Simulation summary

r2SCAN meta-GGA predicts that orthorhombic ZrPd2Zn in #59 has a volume of 16.1 Å³ per atom.

When SbPS4 (P-1) is measured, the volume is 25.58 Å³/atom (293 K, diffraction). r2SCAN+rVV10 predicts that triclinic SbPS4 in #2 has a volume of 25.6 Å³ per atom.

r2SCAN meta-GGA gives monoclinic LiUNbO6 in #14 a volume of 13.6 Å³ per atom.

r2SCAN+rVV10 predicts that Hf4RhCu in P4/mmm has a volume of 18.4 Å³ per atom.

Experimentally, KNaTe (Pnma) has a volume of 33.78 Å³/atom (diffraction). HSE06+D3 gives orthorhombic KNaTe in #62 a volume of 31.0 Å³ per atom.

r2SCAN meta-GGA gives monoclinic Sr5Ge2N6 in #15 a volume of 17.5 Å³ per atom.

r2SCAN+rVV10 gives rhombohedral Mg2SeS in #166 a volume of 18.9 Å³ per atom.

r2SCAN+rVV10 gives MgTiPt2 in Fm-3m a volume of 15.5 Å³ per atom.

HSE06 hybrid DFT gives tetragonal Ba2InO3F in #129 a volume of 17.3 Å³ per atom.

In the lab, Rb2NiO2 (I4/mmm) shows a volume of 22.82 Å³/atom (diffraction). r2SCAN+rVV10 predicts that Rb2NiO2 in I4/mmm has a volume of 22.0 Å³ per atom.

DFT (PBEsol) predicts that hexagonal Sc2InN in #194 has a volume of 16.7 Å³ per atom.

r2SCAN+rVV10 gives rhombohedral Sr2PdZn in #160 a volume of 32.7 Å³ per atom.

In experiments on Te3SeO8 (P-1), the volume is 14.64 Å³/atom (diffraction). HSE06+D3 gives triclinic Te3SeO8 in #2 a volume of 14.4 Å³ per atom.

r2SCAN meta-GGA gives tetragonal PrScGe in #139 a volume of 25.3 Å³ per atom.

In the lab, SrO (Fm-3m) shows a volume of 14.99 Å³/atom (diffraction). r2SCAN meta-GGA predicts that hexagonal SrO in #194 has a volume of 20.3 Å³ per atom.

r2SCAN meta-GGA predicts that tetragonal ScV2O4 in #141 has a volume of 11.2 Å³ per atom.